Computed values

Formula  Space group  System  measured  Theory  Remark  Result
tetragonal ZrPdGe2  P4/nmm  -  -  r2SCAN  doubtful  electronic density of states near the Fermi level (within about 0.2 eV) 0.542 states/eV per atom
MnAu4  I4/m  -  ordered moment = 4.15 μB (for Mn)  PBEsol+SOC  -  electronic density of states near the Fermi level (within about 0.2 eV) 0.325 states/eV per atom; largest atomic spin magnetic moment 3.918 Bohr magnetons; max. abs. orbital moment on a single atom 0.010 Bohr magnetons
tetragonal MoVAl6  P4/mmm  -  -  HSE06  -  electronic density of states near the Fermi level (within about 0.2 eV) 0.320 states/eV per atom; G_Hill 92.26 GPa; Hill-averaged Young's modulus 227.7 GPa; single-crystal elastic constant C11 217.4 GPa; single-crystal elastic constant C12 137.4 GPa; single-crystal elastic constant C13 74.48 GPa
orthorhombic Ru2RhNiAl4  Pmm2  under uniaxial strain of -3% in the [100] direction  -  r2SCAN  doubtful: the average over energy may be far from the value at the Fermi level itself, and can even change the other way  electronic density of states near the Fermi level (within about 0.2 eV) 0.217 states/eV per atom
L12 FePd3  -  +3% (110) biaxial strain  unstrained FePd3 (ordered AuCu3 type, Pm-3m): ordered moment = 2.73 μB (for Fe)  r2SCAN  -  electronic density of states near the Fermi level (within about 0.2 eV) 0.587 states/eV per atom; average Fermi velocity 3.942 10⁵ m/s; spin polarisation in the vicinity of the Fermi level -45.40 %; largest atomic spin magnetic moment 3.611 Bohr magnetons; strain energy 24.67 meV per atom; mean in-plane normal stress in the tension-positive convention 8.789 GPa
tetragonal ZrMo2N  P4/nmm  -  -  MS-B86bl  -  electronic density of states near the Fermi level (within about 0.2 eV) 0.519 states/eV per atom
cubic TaNi3  Pm-3m  -  -  LAK  -  electronic density of states near the Fermi level (within about 0.2 eV) 1.855 states/eV per atom; average Fermi velocity 1.300 10⁵ m/s
orthorhombic NiAsTe  Pmn2_1  -  -  HSE06  -  electronic density of states near the Fermi level (within about 0.2 eV) 0.425 states/eV per atom; G_Hill 45.79 GPa; Hill-averaged Young's modulus 119.4 GPa; Poisson's ratio (Voigt–Reuss–Hill average) 0.303; longitudinal wave velocity of the polycrystalline aggregate 4.631 km s⁻¹; speed of sound (shear waves, polycrystal) 2.461 km s⁻¹